First-principles data

* Rb2CuVS4 (Fddd): r2SCAN+rVV10 V/N 26 Å^3/atom; vs expt.: volume 26.55 Å³/atom (293 K, diffraction)
* Rb2Si4O9 (P63/m, No. 176), p-type transport: HSE06+SOC maximum PF/τ at room temperature 15 ×10¹⁰ W/(m K² s), maximum PF/τ at 600 K 28 ×10¹⁰ W/(m K² s), maximum PF/τ at 900 K 31 ×10¹⁰ W/(m K² s)